Simulation summary

bismuth tantalate (space group Cm)
functional: r2SCAN+D3(BJ)
energy of formation: -2.35 eV/atom

Mg₄RhNi (space group P4/mmm)
functional: HSE06
volume: 16.9 Å³/atom

Hf₂TaN (space group Cmmm), constrained to the Hf₂ZrN lattice
functional: LDA (VWN)
remark: doubtful
mean Fermi velocity: 3.385 10⁵ m/s

SrInAlTe₂Se₂ (space group Pnc2)
functional: PBEsol
hole mass (harmonic mean over directions): 0.737 m_e
shear modulus (Hill average): 15.27 GPa
Young's modulus (Hill average): 38.52 GPa
highest zone-centre vibration of the computed cell: 353.0 cm⁻¹
energy of mixing from SrInAlTe4 and SrInAlSe4 in the P4/nbm structure: 17.53 meV/atom
Poisson's ratio (Hill average): 0.261

Zn₃Y₆Al₂In (space group Immm)
functional: PBEsol
lowest optical phonon at the zone centre (negative if imaginary): 45.63 cm⁻¹

Ta4CuAu2 (space group Cmmm)
functional: r2SCAN
remark: without LO-TO splitting
top optical phonon: 280 cm-1

6H-SiC (space group P63mc)
functional: GW (G₀W₀@HSE06)
calculated smallest direct gap: 4.428 eV
measured: SiC (cubic, F-43m): smallest direct gap = 6.0 eV (300 K)

YLuInF7 (space group Amm2)
functional: r2SCAN
hole mass (harmonic mean over directions): 3.865 m_e

RbCsAuBi (space group Ama2)
functional: PBEsol
shear modulus (Hill average): 4.84 GPa
Young's modulus (Hill average): 12.95 GPa
Poisson's ratio (Hill average): 0.339
longitudinal speed of sound in a polycrystal: 1.759 km/s
transverse speed of sound in a polycrystal: 0.868 km/s

Rb₂PbCd₂Te₄ (space group C2/m)
functional: r2SCAN+rVV10
hole mass (harmonic mean over directions): 0.653 m_e

LaAgPt₂Tl₂ (space group Cccm)
functional: PBEsol
density of states within about 0.4 eV of the Fermi level: 0.647 states/eV per atom
shear modulus (Hill average): 32.87 GPa
Young's modulus (Hill average): 89.65 GPa
Poisson's ratio (Hill average): 0.364
longitudinal speed of sound in a polycrystal: 3.385 km/s
transverse speed of sound in a polycrystal: 1.567 km/s

Ag₂VPO₆ (space group C2/m), under biaxial strain of +2% in the (010) plane
functional: r2SCAN
volume: 12.6 Å³/atom
measured: unstrained Ag2VPO6 (C2/m): volume = 12.33 Å³/atom (diffraction)

zinc blende SiGe (space group F-43m)
functional: CAM-B3LYP
calculated smallest direct gap: 5.054 eV

tetragonal silicon disulfide (space group I-42d)
functional: PBEsol
elastic constant C33: 47.69 GPa
elastic constant C44: 32.22 GPa
Poisson's ratio (Hill average): 0.211
longitudinal speed of sound in a polycrystal: 4.727 km/s
transverse speed of sound in a polycrystal: 2.859 km/s
elastic Debye temperature: 337.4 K

SrCaSb (space group I4/mmm)
functional: HSE06
volume: 34.7 Å³/atom

Pb₂CdO₂Cl₂ (space group C2/m)
functional: r2SCAN+rVV10
volume: 21.4 Å³/atom

Hg₂ZnSeTe₂ (space group Imm2), uniaxial strain ∥ [100]: -2.4%
functional: SOGGA11
volume: 33.4 Å³/atom

CsRbAuCl (space group F-43m)
functional: OFR2
mean electron mass: 0.47 m_e

Ta₃Cu₂ (space group I4/mmm)
functional: r2SCAN
volume: 15.6 Å³/atom

Ba2FeO3 (space group Immm)
functional: HSE06
remark: doubtful; without LO-TO splitting
top optical phonon: 443 cm-1

CoNi₃In₄ (space group Im-3m)
functional: HSE06
remark: without LO-TO splitting
top optical phonon: 218 cm-1

Sn₃Si₂C₃ (space group Fmm2)
functional: LDA
density of states within about 0.2 eV of the Fermi level: 0.559 states/eV per atom

LaMoN₃ (space group Ama2)
functional: SCAN
calculated smallest direct gap: 1.287 eV

Y₃ScO (space group Pm-3m)
functional: SG4
volume: 22.3 Å³/atom

Y₂PtSi (space group Amm2)
functional: PBEsol
Poisson's ratio (Hill average): 0.316
longitudinal speed of sound in a polycrystal: 4.494 km/s
transverse speed of sound in a polycrystal: 2.332 km/s
elastic Debye temperature: 278.9 K

scheelite-type scandium vanadate, under biaxial strain of -1.5% in the (001) plane
functional: MS-B86bl
volume: 10.6 Å³/atom
measured: unstrained ScVO4 (I41/amd): volume = 11.79 Å³/atom (296 K, diffraction)

H₄CuO₂Br₂ (space group C2/m)
functional: PBEsol
remark: not the ground state
density: 3.164 g/cm³
mean distance to the nearest neighbour: 1.373 Å
lattice constant a: 9.034 Å
lattice constant b: 8.287 Å
lattice constant c: 3.932 Å
β of the conventional cell: 112.3 °

Mg₂LiCuV₂O₈ (space group Amm2)
functional: PBEsol
static permittivity: 10.2

Mo3SnS7Te (space group P3m1), +0.5% uniaxial strain along [1-100]
functional: optB88-vdW
calculated band gap: 0.00 eV

TaSe2 (space group P-6m2), -2% biaxial strain in the (0001) plane
functional: mBEEF
density of states within about 0.4 eV of the Fermi level: 0.621 states/eV per atom

CoCuAl₅ (space group Cm)
functional: HISS+SOC
density of states within about 0.2 eV of the Fermi level: 0.307 states/eV per atom

TlHCl₂ (space group R-3m)
functional: PBEsol
elastic constant C13: 14.90 GPa
elastic constant C33: 24.14 GPa
elastic constant C44: 0.80 GPa
Poisson's ratio (Hill average): 0.460
longitudinal speed of sound in a polycrystal: 2.156 km/s
transverse speed of sound in a polycrystal: 0.590 km/s